First-principles data

compound, symmetry, system, theory, atomic volume [Å^3/atom], measured
Ag2AuSn, "Pm, No. 6", -, DFT-PBE, 19.5, -
In5Ga2P4As3, R3m, -, GFN1-xTB (tight binding), 25.5, -
ordered Ge0.75Si0.25, "P-6m2, No. 187", -1.5% [0001] uniaxial strain, PET-OMAD-S (machine-learned potential), 21.8, -
3R-WS2, R3m, -, optB88-vdW, 18.3, volume = 17.74 Å³/atom (diffraction)
Cd3SSe2, I-4m2, -, DFT-r2SCAN, 27.7, -
CsBiV2O7, "Pmc21, No. 26", -, PBE+U, 14.5, -
orthorhombic perovskite barium titanate, -, (010) plane strained biaxially by -1.5%, DFT-PBE, 13.2, unstrained BaTiO3 (Amm2): volume = 12.87 Å³/atom (diffraction)
GeSi2O6, "C2, No. 5", +1.5% [010] uniaxial strain, DFT (LDA), 12.2, -
CdMg5Sb4, P-42m, -, SevenNet-0 (machine-learned potential), 29.7, -
rock-salt sodium hydride, -, -1.2% [001] uniaxial strain, DFT (LDA), 12.9, unstrained NaH (Fm-3m): volume = 14.53 Å³/atom (diffraction)
GaAl2BSb4, P3m1, -, PET-MAD-S 1.6 (machine-learned potential), 26.4, -
W2Mo2Ge3Si5, Amm2, -, MACE-MPA-0 (machine-learned potential), 14.2, -